RPBE gives MnV2O4 (space group Fd-3m) an E_form of -1.92 eV per atom.
r2SCANh predicts that Eu2W3O12 (space group C2/c) has a cell volume per atom of 13.9 Å^3/atom. Experiment gives it a volume of 13.89 Å³/atom (diffraction).
r2SCAN+rVV10 gives La3CuGeSe7 (space group P6_3) a calculated energy band gap of 1.53 eV. When La3CuGeSe7 (P63) is measured, the band gap is 2.0 eV (hexagonal, approximate value).
HSE06+D3 gives B20 PtAl (space group P2_13) an E_form of -1.24 eV per atom. As measured, it has a formation enthalpy of -47.95 kcal/mol (298 K).
RPBE predicts that orthorhombic Sb2Se3 (space group Pnma) (remark: it relaxed far from the starting structure) has a top Γ-point phonon frequency ν_max with the long-range dipole-dipole (LO-TO) correction of 229 cm⁻¹.
SCAN gives NaV2O4 (space group C2/c) a V spin moment of 1.14 Bohr magnetons.
BEEF-vdW predicts that TmPO4 (space group I41/amd) (remark: 4f levels left out) has a calculated minimum direct band gap of 6.12 eV.
MS2 predicts that B2 CuZn has an E_form of -0.11 eV per atom. In the lab, it shows a formation enthalpy of -23.45 kJ/mol (β′, 298 K).
r2SCAN+D4 predicts that KTP-type TlTiO(PO4) has a cell volume per atom of 14.0 Å^3/atom. In the lab, it shows a volume of 13.72 Å³/atom (293 K, diffraction).
PET-MAD (a learned potential that was trained on r2SCAN), at its own relaxed structure and not DFT's gives w-InN an E_form of -0.10 eV per atom. In experiments on it, the formation enthalpy is -4.2 kcal/mol (298 K).
vdW-DF-cx predicts that NbCo3 (space group P6_3mc) has a lattice parameter along the a axis of 4.655 angstrom and a c of 15.241 angstrom.
PBE+D3 gives Cs2SnI6 (space group Fm-3m) an E_form of -0.94 eV per atom.
DFT (LDA) gives alpha-Sc a Sc spin moment of 0.00 Bohr magnetons.
DFT-HSE06 predicts that orthorhombic CaZrO3 (space group Pnma) has a compression modulus of 164 GPa. In experiments on it, the bulk modulus is 154 GPa.
LAK predicts that TlSe-type TlS has a calculated energy band gap of 1.25 eV. In the lab, TlS (I4/mcm) shows a band gap of 1.1 eV (single crystal).
BEEF-vdW predicts that monoclinic PbCrO4 has a cell volume per atom of 16.1 Å^3/atom. Experimentally, PbCrO4 (P21/c) has a volume of 14.62 Å³/atom (diffraction).
RPA predicts that Li3Al2 (space group R-3m) (r²SCAN-relaxed geometry) has an E_form of -0.21 eV per atom.
r2SCANh gives B20 FeGe a calculated energy band gap of 0.00 eV. In experiments on it, the band gap is 0 eV (a metal, no gap).
RPBE predicts that 1T-ZrSe2 (remark: it relaxed far from the starting structure; without LO-TO splitting) has an ω_max(Γ) of 239 cm⁻¹.
revPBE+D3 predicts that YFe3 (space group R-3m) has an Y spin moment of 0.28 Bohr magnetons and a Fe spin moment of 2.17 Bohr magnetons. In the lab, YFe3 (R-3m) shows an ordered moment of 1.77 μB (polycrystal, for Fe, 2 K, mean over Fe sites).
QSGW with the vertex predicts that FeSi-type OsSi (space group P213) (on the r2SCAN structure) has a calculated minimum direct band gap of 0.76 eV. As measured, OsSi (P213) has a band gap of 0.34 eV (cubic).
optB86b-vdW predicts that half-Heusler LiZnN has a cell volume per atom of 9.7 Å^3/atom. Measurements on it find a volume of 9.67 Å³/atom (diffraction).
revPBE+D3 predicts that MnGeAs2 (space group I-42d) (remark: in its own antiferromagnetic order) has a total magnetic moment per atom of 0.00 μ_B/atom.
DFT-r2SCAN predicts that scheelite LiLuF4 has a compression modulus of 96 GPa. Measurements on LiLuF4 (I41/a) find a bulk modulus of 85 GPa (tetragonal I4_1/a, Birch-Murnaghan fit to experimental P-V data).